Simulation summary

When Fe₇Co₅Ni₂ in P2/m is calculated with EAM (force field), the average volume per atom is 11.4 Å³/atom.

When Co₄Ag in C2 is calculated with PET-OMat-S (machine-learned potential), the average volume per atom is 12.5 Å³/atom.

When In2Ga2Sb3P in R3m (+1% biaxial strain in the (0001) plane) is calculated with PET-OMat-S (machine-learned potential), the average volume per atom is 31.4 Å³/atom.

We ran TPSS on InSnTe₂ in P4/mmm (biaxial ε∥ = +1%, (001) plane) and found that its average volume per atom is 32.0 Å³/atom.

When Zr₂GeSiO₈ in I4̄ (biaxial ε∥ = -2%, (100) plane) is calculated with DFT-PBE, the average volume per atom is 10.2 Å³/atom.

When HgS₂ in Pa3̄ is calculated with MACE-MPA-0 (machine-learned potential), the average volume per atom is 22.9 Å³/atom.

When CsKSnCl₆ in F4̄3m (-0.8% uniaxial deformation along [001]) is calculated with MACE-MPA-0 (machine-learned potential), the average volume per atom is 32.1 Å³/atom.

We ran DFT-PBE on NbMo in Pm3̄m and found that its average volume per atom is 17.0 Å³/atom.

We ran DFT-PBE on HfZrGe₂O₈ in I4̄ (biaxial ε∥ = +2%, (001) plane) and found that its average volume per atom is 10.9 Å³/atom.

When In₂Al₃P₂As₃ in R3m is calculated with RPBE, the average volume per atom is 25.5 Å³/atom.

When W₃N₈ in Cmmm (biaxial ε∥ = +0.5%, (100) plane) is calculated with rev-vdW-DF2, the average volume per atom is 12.1 Å³/atom.

In the lab, SrTiO3 (Pm-3m) at ambient pressure shows a volume of 11.85 Å³/atom (diffraction). When SrTiO₃ in P4mm (at 1.5 GPa) is calculated with rigid-ion Morse (force field), the average volume per atom is 12.0 Å³/atom.

We ran DFT-PBEsol on Pb₃CdSn₂Se₆ in Cmmm and found that its average volume per atom is 26.7 Å³/atom.

We ran PET-OMat-S (machine-learned potential) on VCuBr₂F in P2/m and found that its average volume per atom is 21.5 Å³/atom.

Measurements on AlSb (F-43m) find a volume of 28.86 Å³/atom (diffraction). We ran DFT (LDA) on NaCl-type AlSb and found that its average volume per atom is 22.6 Å³/atom.

Experiment gives unstrained HfSiO4 (I41/amd) a volume of 10.73 Å³/atom (diffraction). When HfSiO₄ in F4̄3m (biaxial ε∥ = -2.25%, (001) plane) is calculated with PET-MAD-S 1.6 (machine-learned potential), the average volume per atom is 22.6 Å³/atom.

When PtBi (P63/mmc) is measured, the volume is 22.13 Å³/atom (diffraction). We ran WC on NiAs-type PtBi and found that its average volume per atom is 22.7 Å³/atom.

Measurements on unstrained Sb2Te3 (R-3m) find a volume of 31.97 Å³/atom (302 K, diffraction). When Sb₂Te₃ in R3̄m (biaxial ε∥ = -1%, (0001) plane) is calculated with PET-OMat-S+D3(BJ) (machine-learned potential), the average volume per atom is 31.6 Å³/atom.

When TiTa₂NbO₈ in Immm (at 4 GPa) is calculated with MACE-MPA-0 (machine-learned potential), the average volume per atom is 11.6 Å³/atom.

When ScGa3O6 in Cm is calculated with DFT-PBE, the average volume per atom is 11.6 Å³/atom.

When NiCuAl3 in P3m1 is calculated with BLYP, the average volume per atom is 14.9 Å³/atom.

We ran r2SCAN+D3(BJ) on BeMg in P6̄m2 (at 8 GPa) and found that its average volume per atom is 13.4 Å³/atom.

Measurements on BaS (Fm-3m) find a volume of 32.58 Å³/atom (diffraction). We ran DFT-PBE on rock-salt BaS in Fm-3m and found that its average volume per atom is 33.1 Å³/atom.

When InGa2As3 in P3m1 is calculated with DFT-PBEsol, the average volume per atom is 24.5 Å³/atom.

We ran DFT-PBE on CuBiCl₄ in Cmmm (remark: doubtful) and found that its average volume per atom is 27.1 Å³/atom.

When unstrained KNbO3 (P4mm) is measured, the volume is 12.98 Å³/atom (diffraction). When KNbO3 in Pm-3m (-2% biaxial strain in the (001) plane) is calculated with DFT-PBE, the average volume per atom is 12.7 Å³/atom.

When unstrained P2Se5 (P21/c) is measured, the volume is 26.97 Å³/atom (295 K, diffraction). When P2Se5 in Fdd2 (+2.4% biaxial strain in the (100) plane) is calculated with optB88-vdW, the average volume per atom is 30.0 Å³/atom.

We ran MACE-MPA-0 (machine-learned potential) on TiTaAlC in P-3m1 (P-3m1 order with 17% unlike pairs) and found that its average volume per atom is 14.1 Å³/atom.

When BAl3As3Sb in Ima2 is calculated with SevenNet-0 (machine-learned potential), the average volume per atom is 22.1 Å³/atom.

Measurements on unstrained WSi2 (I4/mmm) find a volume of 13.48 Å³/atom (diffraction). When C40 WSi₂ (biaxial ε∥ = +2.25%, (101̄0) plane) is calculated with PET-OMAD-S (machine-learned potential), the average volume per atom is 13.8 Å³/atom.

We ran DFT-r2SCAN on Na₄Br₃Cl in Pm3̄m (biaxial ε∥ = +2%, (001) plane) and found that its average volume per atom is 25.9 Å³/atom.

We ran MACE-MPA-0 (machine-learned potential) on Ni₄GeSi in Pmmn (+1.6% uniaxial deformation along [010]) and found that its average volume per atom is 11.5 Å³/atom.